Simulation summary

Calculations on Sn2GeSeTe2 (P3m1) with PBEsol yield a single-crystal elastic constant C13 of 29.34 GPa, a single-crystal elastic constant C33 of 53.64 GPa, a single-crystal elastic constant C44 of 38.38 GPa and a Poisson's ratio (Voigt–Reuss–Hill average) of 0.233. Calculations on the (010) face of TiW (Cmmm) (13.7 Å thin film) with PBE+rVV10L yield a calculated band gap of 0.00 eV. With PBE, we obtain for Ni2MnGa (I4/mmm) an E_f of -0.31 eV/atom. Measurements on Ni2MnGa (Fm-3m) find a formation enthalpy of -119 kJ/mol (give or take 0.04, by high-temperature direct reaction calorimetry). Calculations on the (11-20) surface of SiGe (P-6m2) (9.8 Å film, hydrogen-capped) with PBEsol0 yield an E_vac − E_CBM of 2.78 eV. With PBE, we obtain for fluorite-type CoSi2 (Fm-3m) a cell volume per atom of 12.8 Å^3/atom. Measurements on it find a volume of 12.87 Å³/atom (diffraction). With LDA, we obtain for Si-site Ge (Ge_Si) in Mg2SnSiN4 (I-4) (1-in-4 replacement) a calculated max. energy gap near E_F of 2.193 eV and a calculated HOMO-LUMO gap of 2.193 eV. With HSE06, we obtain for Fe substituting for Ga (site 2 of 2) in Ga3AlAs4 (P-42m) (under -1.2% of biaxial strain in the (001) plane, 1 in 12) a total magnetic moment per cell of 5 μB and a largest local spin magnetic moment μ_spin of 3.700 μB. With optB88-vdW, we obtain for the (11-20) face of alpha-GeTe (R3m) (12.5 Å thin film) (remark: doubtful: it includes the strain energy of another functional's geometry) a specific surface energy of 0.34 J/m^2. Calculations on the (11-20) face of Na6SbBi (P-6m2) (5.4 Å thin film) with LDA (remark: doubtful: it includes the strain energy of another functional's geometry) yield a specific surface energy of 0.34 J/m^2. With PBE, we obtain for a thin (100)-oriented layer of RuCoGeSi (~14 Å thick, indexed on the ordered crystal's axes) a net magnetic moment μ of 0.08 μ_B/atom. Calculations on the neutral Zn vacancy (V_Zn) in MgZnSn2O6 (R3) (40 atoms/cell) with PBEsol yield a mean outward displacement of first-shell atoms from the defect site of 0.148 Å and a largest displacement of a host atom of 0.161 Å. Calculations on Be4CuZn (F-43m) with MACE-MPA-0 (machine-learned potential) yield an E_f of -0.08 eV/atom. Calculations on the (11-20) surface of Sr2OS (R-3m) (4.0 Å film) with HSE06@PBE yield an ionization energy of 4.98 eV. Calculations on the (001) face of face-centered cubic Ag (16.0 Å thin film) with r²SCAN yield an electronic density of states near the Fermi level (within about 0.2 eV) of 0.244 states/eV per atom. With revPBE, we obtain for the (10-10) face of Mg6SeTe5 (P-3m1) (7.1 Å thin film) (remark: doubtful: it includes the strain energy of another functional's geometry) a specific surface energy of 0.62 J/m^2. Calculations on an atomically thin sheet of Bi6Te5SSe3 with PBEsol+D3(BJ) yield an E_f of -0.15 eV/atom. With PBE, we obtain for ordered Hf0.5Zr0.5 (P-3m1) (remark: doubtful: it includes the strain energy of another functional's geometry) an enthalpy of mixing ΔH_mix with respect to pure P6/mmm zirconium and P6/mmm hafnium of -1.680 meV atom⁻¹. Calculations on Si substituting for Ga (next to 6 Gd and 3 Mg) in MgGdGa (P-62m) (16.7% Si) with PBEsol (remark: doubtful) yield an electronic density of states near the Fermi level (within about 0.4 eV) of 0.666 states/eV per atom and a spin polarization near the Fermi level of -33.18 %. With rev-vdW-DF2+U, we obtain for the neutral Hf vacancy (V_Hf) in HfZrMo2Si2 (Pmc21) (24 atoms/cell) an electronic density of states near the Fermi level (within about 0.4 eV) of 0.401 states/eV per atom. Calculations on a neutral Zn-on-Te antisite (Zn_Te) in zincblende ZnTe (32 atoms/cell) with PBE yield a mean outward displacement of first-shell atoms from the defect site of -0.062 Å and a largest displacement of a host atom of 0.062 Å. Calculations on the (110) surface of Ni2AuBi (Fm-3m) (8.9 Å film) with PBEsol yield a specific surface energy of 0.79 J/m^2. With PET-MAD-S 1.6 (machine-learned potential), we obtain for zincblende GaSb (F-43m) an E_f of -0.24 eV/atom. Experiment gives GaSb (F-43m) a formation enthalpy of -41.9 kJ/mol. Calculations on the (001) face of NiAu (C2/m) (8.6 Å thin film) with PBEsol yield a specific surface energy of 1.59 J/m^2. Calculations on ordered In0.2Al0.8Sb (Imm2) with PBE yield a cell volume per atom of 31.4 Å^3/atom. With PBE0@PBE, we obtain for an atomically thin sheet of LiBiCl2Br2 (Cmmm) (5-layer slab) an E_vac − E_CBM of 3.58 eV. With LDA, we obtain for the (11-20) face of δ-WN (P-6m2) (8.5 Å thin film) a mean distance to the closest neighbouring atom of 2.100 Å, a vertical distance between the film's topmost and bottommost nuclei of 6.909 Å and a shortest interatomic distance of 2.061 Å. With PET-OMAD-S (machine-learned potential), we obtain for the (001) face of B20 ReSi (9.5 Å thin film) a specific surface energy of 2.61 J/m^2. Calculations on SrSnO3 (Imma) with PBEsol yield a unit cell dimension a of 5.718 Å, a b of 8.055 Å, a cell length c of 5.773 Å, a density of 6.354 g/cm^3, a mean distance to the closest neighbouring atom of 2.147 Å and an average distance from Sr to its 5 nearest neighbors of 2.568 Å. Experimentally, SrSnO3 (perovskite, Pnma) has a density of 6.434 g/cm³ (from unit-cell volume). Calculations on Ga-site Si (Si_Ga) in cubic GaP (25% Si substitution) with PBEsol yield a calculated max. energy gap near E_F of 1.237 eV and a calculated HOMO-LUMO gap of 0.000 eV. Experiment gives undoped GaP (F-43m) a band gap of 2.26 eV (approximate). With PBEsol, we obtain for TaWO4 (I41md) a unit cell dimension a of 6.937 Å, a cell length c of 5.688 Å, a density of 10.40 g/cm^3, a mean distance to the closest neighbouring atom of 1.990 Å and a shortest interatomic distance of 1.940 Å. With r2SCAN+D3(BJ), we obtain for Sr2HfSiO6 (Fm-3m) (remark: doubtful: it includes the strain energy of another functional's geometry) an E_f of -3.45 eV/atom. With r²SCAN, we obtain for Al-site In (In_Al) (next to 5 Al and 6 Cu) in η2-AlCu (C2/m) (1-in-15 replacement) (remark: doubtful: it includes the strain energy of another functional's geometry) an energy of substitution of 0.60 eV.